Computed values

r2SCAN+D3(BJ) gives HfZrSnS₆ (space group P3m1) a density of 4.740 g/cc, an average distance from each atom to its closest neighbor of 2.555 Å, a lattice constant a of 3.650 Å, a length of lattice vector c of 17.64 Å and a mean S-site bond distance (CN = 3) of 2.555 Å.

PBE predicts that Nb₂O₅ (space group I4/mmm) has a density of 3.326 g/cc, an average distance from each atom to its closest neighbor of 1.911 Å, a lattice constant a of 5.253 Å, a length of lattice vector c of 9.620 Å and a mean Nb-site bond distance (CN = 5) of 1.920 Å. When Nb2O5 (phase not stated) is measured, the density is 4.47 g/cm³ (given as specific gravity).

PBE gives Ga₂AlSbAs₂ (space group Imm2) a density of 4.700 g/cc, an average distance from each atom to its closest neighbor of 2.536 Å, a lattice constant a of 4.180 Å, a lattice parameter b of 4.186 Å, a length of lattice vector c of 17.69 Å and a mean Sb-site bond distance (CN = 4) of 2.645 Å.

PBEsol predicts that Sr₂CrCoO₆ (space group P4/mmm) has a density of 5.854 g/cc, an average distance from each atom to its closest neighbor of 2.025 Å, a lattice constant a of 3.735 Å, a length of lattice vector c of 7.770 Å and a mean Cr-site bond distance (CN = 6) of 1.872 Å.

r²SCAN gives Mg2ZrSnO6 (space group Fm-3m) a density of 4.488 g/cc, an average distance from each atom to its closest neighbor of 2.173 Å, a lattice constant a of 8.066 Å and a mean Mg-site bond distance (CN = 12) of 2.852 Å.

PBE+D3(BJ) gives Cl (space group Cmce) (under 2 GPa) a density of 2.386 g/cc, an average distance from each atom to its closest neighbor of 2.253 Å and a mean Cl-site bond distance (CN = 3) of 2.654 Å. In experiments on Cl2 (solid, Cmce) at ambient pressure, the density is 2030 kg/m³ (solid at low temperature).

PBEsol predicts that ZrTaSi₂ (space group Pmmm) has a density of 8.293 g/cc, an average distance from each atom to its closest neighbor of 2.652 Å, a lattice constant a of 3.715 Å, a lattice parameter b of 3.785 Å, a length of lattice vector c of 4.676 Å and a mean Zr-site bond distance (CN = 12) of 2.882 Å.

rev-vdW-DF2 gives TiReS2Se2 (space group P3m1) a density of 6.446 g/cc, an average distance from each atom to its closest neighbor of 2.456 Å, a lattice constant a of 3.352 Å, a length of lattice vector c of 12.08 Å and a mean Ti-site bond distance (CN = 6) of 2.491 Å.

PBEsol predicts that HfVNbN₃ (space group Imm2) has a density of 9.828 g/cc, an average distance from each atom to its closest neighbor of 2.116 Å, a lattice constant a of 3.058 Å, a lattice parameter b of 4.315 Å, a length of lattice vector c of 9.332 Å and a mean V-site bond distance (CN = 6) of 2.164 Å.

PBEsol predicts that InAlO₃ (space group R3̄c) has a density of 6.331 g/cc, an average distance from each atom to its closest neighbor of 1.943 Å, a lattice constant a of 5.182 Å, a length of lattice vector c of 12.84 Å and a mean In-site bond distance (CN = 12) of 2.627 Å.

PBEsol gives InAl7N8 (space group P3m1) a density of 3.907 g/cc, an average distance from each atom to its closest neighbor of 1.905 Å, a lattice constant a of 3.159 Å, a length of lattice vector c of 20.45 Å and a mean In-site bond distance (CN = 4) of 2.089 Å.

PBEsol gives Fe₂YSi₂ (space group I4/mmm) a density of 5.885 g/cc, an average distance from each atom to its closest neighbor of 2.404 Å, a lattice constant a of 3.919 Å, a length of lattice vector c of 9.434 Å and a mean Y-site bond distance (CN = 16) of 3.057 Å. Experimentally, it has a = 3.923, c = 9.951 Å (powder X-ray diffraction).